First-principles data

compound  symmetry  system  theory  remark  volume [Å³/atom]  experimental value
La4Pt4MgCd  C2/m  -  PET-MAD-S 1.6 (machine-learned potential)  -  24.0  -
RbY2InS4  P-6m2, No. 187  (11-20) biaxial strain, ε = -1%  CHGNet 0.3.0 (machine-learned potential)  -  26.8  -
MgGe2  R-3m, No. 166  -  HSEsol+SOC  -  20.4  -
AgMnAlTe3  P1, No. 1  -  r2SCAN  -  31.0  -
WMoPtNi  Pmmm, No. 47  -  PET-OMat-S (machine-learned potential)  -  14.4  -
In3PAsSb  C222, No. 21  -  PBEsol  -  29.2  -
MgCdTe2  Amm2, No. 38  -  HSE06  -  35.3  -
Rh5Zn  P4/mmm, No. 123  (001) biaxial strain, ε = +1.6%  SevenNet-0 (machine-learned potential)  -  14.4  -
Ba2NiGe  R3m  -  optB86b-vdW  -  34.5  -
PtAg2Cu  Cmmm, No. 65  -  LDA  -  14.6  -
wurtzite GaAs  P63mc  -1% biaxial strain in the (11-20) plane  PBEsol  -  22.3  unstrained GaAs (F-43m): volume 22.59 Å³/atom (diffraction)
Pb3SiGe8  P1  -  PET-OMat-S (machine-learned potential)  -  28.0  -
CdZnIn4O8  R3m  -0.8% biaxial strain in the (0001) plane  HSE06  -  13.1  -
CsAg2Cl3  Immm, No. 71  -  LDA  -  25.5  -
Ga5P2As2Sb  I-4m2, No. 119  -  GFN1-xTB (tight binding)  -  24.3  -
In2GaAlP3Sb  Cm, No. 8  -  r2SCAN  -  25.0  -
ScHf2N  Cmmm, No. 65  -  HSE06  -  17.9  -
Cu3Ge  Pm-3m  -  HSE06  -  12.7  -
In4AlP3Sb2  Imm2, No. 44  at a pressure of 8 GPa  SevenNet-0 (machine-learned potential)  -  25.5  -
LiFeF4  Cmmm, No. 65  -  MACE-MPA-0 (machine-learned potential)  -  12.1  -
MgHgZn2Te4  I-4, No. 82  -  r2SCAN  -  31.4  -
Mg5TaO6  C2/m, No. 12  -  r2SCAN+rVV10  doubtful: a missing or small moment may come from starting with too little spin, or none  9.8  -
A15 Nb3Sn  Pm-3n  -  rev-vdW-DF2  -  18.7  volume 18.33 Å³/atom (diffraction)
BSe  R-3m, No. 166  at a pressure of 1.5 GPa  rev-vdW-DF2  -  15.7  -